| Crystal | Symmetry | System | Functional | Remark | Result | experimental value |
|---|---|---|---|---|---|---|
| ordered Ga0.5Al0.5BN2 | R3m, #160 | - | PET-OMAD-S (machine-learned potential) | - | average volume per atom 8.4 Å3/atom | - |
| PdTiSi2 | Pmn21, #31 | +3% [100] uniaxial strain | PET-MAD-S 1.6 (machine-learned potential) | - | average volume per atom 14.3 Å3/atom | - |
| tetragonal lead titanate | P4mm, #99 | +4.5% [110] uniaxial strain | GLLB-SC | - | calculated direct gap E_g,dir 3.207 eV | - |
| GeS (germanium monosulfide) | R3m, #160 | - | r²SCAN+rVV10 | - | average volume per atom 20.4 Å3/atom | GeS (Pnma): volume 20.54 Å³/atom (diffraction) |
| ordered Sc1.5Al1.5YN4 | Cm, #8 | - | B3LYP | - | calculated band gap 2.39 eV | - |
| NbHfBa2O6 | P4/mmm, #123 | - | DFT (PBEsol) | - | average volume per atom 14.0 Å3/atom | - |
| fluorite TiO2 | Fm-3m | - | LDA+U | - | structural energy difference relative to the C2/m form 114.4 meV atom⁻¹ | - |
| BaSrHf2O6 | Pmm2 | - | DFT (PBEsol) | - | average volume per atom 14.1 Å3/atom | - |
| tetragonal rutile tin dioxide | - | - | r2SCAN meta-GGA | without LO-TO splitting | highest-frequency Γ mode without LO–TO splitting 763 cm^-1 | highest zone-centre phonon 773 cm⁻¹ (rutile (cassiterite), Raman) |
| cubic perovskite strontium hafnate | - | - | DFT (PBEsol) | - | lowest zone-center optical phonon frequency (negative if imaginary) -47.44 cm^-1 | - |
| GaBSb2 | P-6m2, #187 | - | r2SCAN meta-GGA | - | calculated band gap 0.00 eV | - |
| Ga2InP2As | P3m1, #156 | at p = 6 GPa | DFT (PBEsol) | - | average volume per atom 21.1 Å3/atom | - |
| VN | P63/mmc | +1% biaxial strain in the (0001) plane | DFT (PBEsol) | - | a-axis lattice constant 2.770 Å; unit-cell edge length c 5.080 Å; mass per unit volume 6.388 g cm⁻³; mean nearest-neighbor separation 2.042 Å; shortest V–neighbor distance in the first coordination shell 2.042 Å; maximum first-shell bond length around vanadium 2.042 Å | unstrained VN (fcc, Fm-3m): density 6.18 g/cm³ (from lattice parameter) |
| willemite-II silicon nitride | I-43d, #220 | -2.4% [111] uniaxial strain | HSE06@PBE | - | calculated band gap 5.33 eV | unstrained Si3N4 (amorphous): band gap 5.0 eV (approximate value) |
| CrFeGa2 | P4/mmm | +1.6% uniaxial strain along [110] | DFT (PBE) | - | a-axis lattice constant 3.007 Å; unit-cell edge length c 5.962 Å; mass per unit volume 7.617 g cm⁻³; mean nearest-neighbor separation 2.549 Å; shortest Cr–neighbor distance in the first coordination shell 2.661 Å; maximum first-shell bond length around chromium 3.007 Å | - |
| TiPdGe | P4/nmm, #129 | - | DFT (PBE) | - | lowest zone-center optical phonon frequency (negative if imaginary) 69.78 cm^-1 | - |
| ordered CdS0.5Te0.5 | Cm, #8 | under biaxial strain of +1% in the (010) plane | r2SCAN meta-GGA | - | average volume per atom 30.3 Å3/atom | - |
| NbLi2PO6 | R3, #146 | constrained to the Li2NbAsO6 lattice | HSE06@PBE | - | calculated band gap 4.60 eV | - |
| ordered W0.5Mo0.5O3 | - | two-dimensional crystal, -1.5% in-plane biaxial strain | HSE03 | - | calculated band gap 1.86 eV | - |
| In2Sc2YN5 | Imm2, #44 | under biaxial strain of -2% in the (001) plane | MACE-MPA-0 (machine-learned potential) | - | average volume per atom 12.4 Å3/atom | - |
| Al6CuRuMo | I4mm, #107 | - | PET-OMat-S (machine-learned potential) | without LO-TO splitting | highest-frequency Γ mode without LO–TO splitting 336 cm^-1 | - |
| Ga3SbTe6 | R3m, #160 | - | rev-vdW-DF2 | - | formation enthalpy -0.15 eV atom⁻¹ | - |
| wurtzite cadmium sulfide | - | - | Stillinger-Weber (force field) | - | average volume per atom 24.8 Å3/atom | volume 25.12 Å³/atom (diffraction) |
| γ-tungsten trioxide | - | -1.6% [001] uniaxial strain | DFT (PBE) | doubtful: the cells may differ in a second way, such as a distortion that only some of them made, so their differences needn't come from the stated change | conduction-band effective mass 0.41 m_0 | unstrained WO3 (P21/c): electron mass 0.9 m_e (298 K, approximate value) |